First-principles data

| Formula | Space group | System | Theory | Remark | Result | measured |
|---|---|---|---|---|---|---|
| rhombohedral BaFe₂HfO₆ | R32 | - | PET-OMat-S (machine-learned potential) | - | cell volume per atom 12.5 Å³ per atom | - |
| tetragonal PtNiGeSi | P4mm | - | SevenNet-0 (machine-learned potential) | - | cell volume per atom 14.1 Å³ per atom | - |
| MgFeCr4O8 | Imm2 | +1.5% uniaxial strain along [100] | DFT-PBE | - | maximum local spin moment 3.434 μ_B; strain energy Es 1.287 meV/atom; uniaxial stress (+ tensile, − compressive) 2.889 GPa | - |
| Al8P7Sb | Cm | - | GFN1-xTB (tight binding) | - | lowest zone-center optical phonon frequency (negative if imaginary) 29.40 cm^-1 | - |
| K2PbCuCl6 | Fm-3m | at 1 GPa | DFT-r2SCAN | - | cell volume per atom 26.7 Å³ per atom | - |
| MgBr₂ | - | freestanding sheet | PET-OMat-S+D3(BJ) (machine-learned potential) | - | lowest zone-center optical phonon frequency (negative if imaginary) 89.74 cm^-1 | - |
| Mn2Co2N | Cmmm | +1.5% uniaxial strain along [100], other dimensions held | DFT-PBE | - | avg. NN distance rNN 1.920 Å; minimum first-shell distance around N 1.884 Å; distance from nitrogen to the furthest atom in its first coordination sphere 1.974 Å | - |
| trigonal LiMnVF₆ | P321 | - | PBE+U | - | maximum local spin moment 4.680 μ_B | - |
| GeSe | - | freestanding sheet | DFT-HSE06 | - | ionization energy 4.41 eV | - |
| cubic BaZrO3 | Pm-3m | +2.25% uniaxial strain along [001] | DFT-r2SCAN | - | strain energy Es 5.961 meV/atom; uniaxial stress (+ tensile, − compressive) 5.755 GPa | - |
| tetragonal Sr₂Mg₃As₂O₂ | I4/mmm | - | DFT-PBEsol | - | formation energy from the elements -1.73 eV/atom | - |
| monoclinic PdNi₃Ge₄ | Pm | uniaxial strain ∥ [001]: -1.5% | DFT-PBEsol | - | theoretical band gap Eg 0.00 eV | - |
| rhombohedral Zn₂STe | R3m | uniaxial strain ∥ [0001]: +1.5% | DFT-PBEsol | without LO-TO splitting | highest Γ-point phonon frequency 299 cm^-1 | - |
| monoclinic CoPtNi₂Si₄ | Pm | (010) in-plane biaxial strain of -2% | DFT-PBE | - | theoretical band gap Eg 0.00 eV | - |
| tetragonal Ba₂ZrPbO₆ | P4/mmm | under 8 GPa pressure | DFT-PBE | - | theoretical band gap Eg 1.48 eV | - |
| hexagonal MnSb | - | - | DFT-PBEsol | - | magnetic moment 1.57 μB/atom | net moment = 1.8 μB/atom |
| rhombohedral GaAlAsSb | R3m | - | GW (G₀W₀@PBE) | - | theoretical band gap Eg 1.17 eV | - |
| trigonal BaCa₂S₃ | P3̄m1 | - | GLLB-SC | - | CBM effective mass 0.46 m_0 | - |
| orthorhombic Ga₂TeS | Ima2 | (001) in-plane biaxial strain of -1.5% | DFT-PBE | - | distance from sulfur to the furthest atom in its first coordination sphere 2.331 Å; strain perpendicular to the (001) plane 2.789 % | - |
| GdAuAl3 | I4mm | - | DFT-PBEsol | - | maximum local spin moment 6.797 μ_B | - |
| rhombohedral ZnSiO₃ | R32 | (0001) in-plane biaxial strain of +1% | rigid-ion Morse (force field) | - | cell volume per atom 9.1 Å³ per atom | unstrained ZnSiO3 (C2/c): volume = 11.05 Å³/atom (diffraction) |
| rhombohedral HfTi₄N₅ | R3̄m | (0001) in-plane biaxial strain of -1% | DFT-PBEsol | - | cell volume per atom 9.6 Å³ per atom | - |
| cubic Al | Im3̄m | - | LDA (VWN) | - | density of states within about 0.2 eV of the Fermi energy 0.437 states/eV per atom | - |
| monoclinic NaFeSn₂O₆ | C2/c | (001) in-plane biaxial strain of +0.8% | optB88-vdW | not the ground state | maximum local spin moment 4.023 μ_B | - |